{"formula": "CrSiTe3", "case": "free-standing 2D crystal", "xc": "DFT (LDA)", "ionization energy [eV]": 5.31}
{"formula": "MgZnF4", "sg": "Cmmm", "case": "(100) surface, 6.5 Å film", "xc": "HSE06@PBE", "electron affinity [eV]": 3.98}
{"formula": "IrPd", "sg": "P4/mmm", "case": "(110) surface, 9.7 Å film", "xc": "DFT (PBE)", "theoretical band gap [eV]": 0.00}
{"formula": "AlGa2As2Sb", "sg": "#1", "xc": "PET-OMat-S+D3(BJ) (machine-learned potential)", "volume [Å³/atom]": 24.8}
{"formula": "Hf2CO", "sg": "R-3m", "xc": "DFT (PBEsol)", "formation energy [eV/atom]": -1.89}
{"formula": "Li2Fe2PSb", "sg": "#99", "xc": "DFT (PBEsol)", "spin polarisation near the Fermi level [%]": -25.03, "largest spin moment on one atom [μB]": 0.298}
{"formula": "ordered HfSe0.5S1.5", "case": "free-standing 2D crystal", "xc": "DFT (PBEsol)", "ionization energy [eV]": 6.13}
{"formula": "AlGaAs2", "sg": "P4/mmm", "xc": "GFN1-xTB (tight binding)", "shear modulus (Hill average) [GPa]": 28.63, "Young's modulus (Hill average) [GPa]": 76.55, "energy of mixing from AlAs and GaAs in the Fm-3m structure [meV/atom]": -15.82, "Poisson's ratio (Hill average)": 0.337, "longitudinal speed of sound in a polycrystal [km/s]": 4.519, "transverse speed of sound in a polycrystal [km/s]": 2.240}
{"formula": "NiAl3", "sg": "#166", "xc": "MEAM (force field)", "volume [Å³/atom]": 14.7}
{"formula": "6H-ZnS", "case": "Ga_{Zn} center (site 1 of 3), 5.56% Ga", "xc": "DFT (PBEsol)", "remark": "doubtful: the moment doesn't fit the electron count, so bands are partly filled on this k-mesh", "net spin moment of the cell [μB]": 0.875, "largest spin moment on one atom [μB]": 0.240}
{"formula": "Hf3CoPd2Ge3", "sg": "#38", "case": "(010) surface plane, 17.7 Å film", "xc": "DFT (PBE)", "surface energy [J/m2]": 1.94}
{"formula": "ordered Hf0.25Ti0.75Si2", "sg": "#38", "xc": "DFT (LDA)", "remark": "doubtful: it includes the strain energy of another functional's geometry", "formation energy [eV/atom]": -0.64}
{"formula": "Ga2AlP2As", "sg": "#156", "case": "Se_{As} center, 1 in 4", "xc": "PET-OMat-S (machine-learned potential)", "substitution energy [eV]": -0.21}
{"formula": "AlGa3Se2S2", "case": "free-standing 2D crystal", "xc": "HSE06@PBE", "remark": "doubtful", "ionization energy [eV]": 6.30}
{"formula": "WN", "sg": "#186", "case": "(10-10) surface plane, 10.0 Å film", "xc": "PET-OMAD-S (machine-learned potential)", "surface energy [J/m2]": 1.26}
{"formula": "Zn4SSeTe2", "sg": "#8", "case": "(010) surface plane, 10.4 Å film", "xc": "DFT (PBE)", "theoretical band gap [eV]": 1.75}
{"formula": "Mg6CuSn", "sg": "#38", "case": "In_{Mg} center (site 1 of 4), 16.7% In", "xc": "revPBE", "density of states within about 0.4 eV of the Fermi level [states/eV per atom]": 0.382}
{"formula": "ScAlO3", "sg": "R3c", "xc": "DFT (LDA)", "volume [Å³/atom]": 9.5, "experimental value": "ScAlO3 (Pnma): volume 9.30 Å³/atom (293 K, diffraction)"}
{"formula": "In2Al2SSe3", "sg": "#156", "xc": "PBE+D3(BJ)", "volume [Å³/atom]": 25.8}
{"formula": "GaBP2", "sg": "P3m1", "case": "S substituting for P (next to 3 B and 1 Ga), under +0.5% of biaxial strain in the (0001) plane, 1 in 18", "xc": "DFT (PBEsol)", "lattice constant a [Å]": 3.509, "lattice constant c [Å]": 5.893, "mean distance from the doped site to its 4 nearest neighbours [Å]": 2.351, "change in volume per atom [%]": -0.213}
{"formula": "Sr2VO4", "case": "slab cut parallel to the (001) plane, about 13 Å thick, with Ca for the outermost Sr", "xc": "DFT (LDA)", "density of states within about 0.2 eV of the Fermi level [states/eV per atom]": 0.402, "spin polarisation near the Fermi level [%]": 80.86, "largest spin moment on one atom [μB]": 0.579}
{"formula": "Ga2AlP3", "sg": "#44", "xc": "r2SCAN+D3(BJ)", "theoretical band gap [eV]": 1.89}
{"formula": "TaMoTe4", "sg": "#187", "case": "v_{Te}^{0} center (next to 3 Ta), 24-atom cell", "xc": "optB88-vdW", "remark": "doubtful", "density of states within about 0.4 eV of the Fermi level [states/eV per atom]": 0.365}
{"formula": "CaF2", "sg": "#26", "case": "(010) surface plane, 12.5 Å film", "xc": "HSE06@PBE", "electron affinity [eV]": 1.66}
{"formula": "B2 AgCd", "case": "(110) surface plane, 9.4 Å film", "xc": "DFT (LDA)", "remark": "doubtful: it includes the strain energy of another functional's geometry", "surface energy [J/m2]": 1.04}
{"formula": "B2AsSb", "sg": "R3m", "case": "Sn substituting for Sb, 1 in 7", "xc": "revPBE+D3(BJ)", "substitution energy [eV]": 0.77}
{"formula": "ordered Hf0.5Ti0.5N", "sg": "#10", "xc": "DFT (PBEsol)", "density of states within about 0.4 eV of the Fermi level [states/eV per atom]": 0.376}
{"formula": "W2Mo2S7Se", "sg": "Pm", "case": "neutral W-on-Mo antisite (next to 5 S and 1 Se), 24-atom cell", "xc": "HSE03", "theoretical widest gap near the Fermi level [eV]": 1.172, "theoretical gap between filled and empty levels [eV]": 1.172}
{"formula": "monoclinic AlNbO4", "case": "(100) surface plane, 5.8 Å film", "xc": "DFT (PBE)", "theoretical smallest direct gap [eV]": 3.824}
{"formula": "L12 TiCo3", "sg": "Pm-3m", "case": "(111) surface, 8.2 Å film", "xc": "DFT (PBEsol)", "theoretical band gap [eV]": 0.00}
{"formula": "YNb6Sn6", "sg": "#191", "xc": "PET-OMAD-S (machine-learned potential)", "formation energy [eV/atom]": -0.38}
{"formula": "TiRuSi", "sg": "Pnma", "case": "(001) surface, 3.6 Å film", "xc": "DFT (PBE)", "theoretical band gap [eV]": 0.00}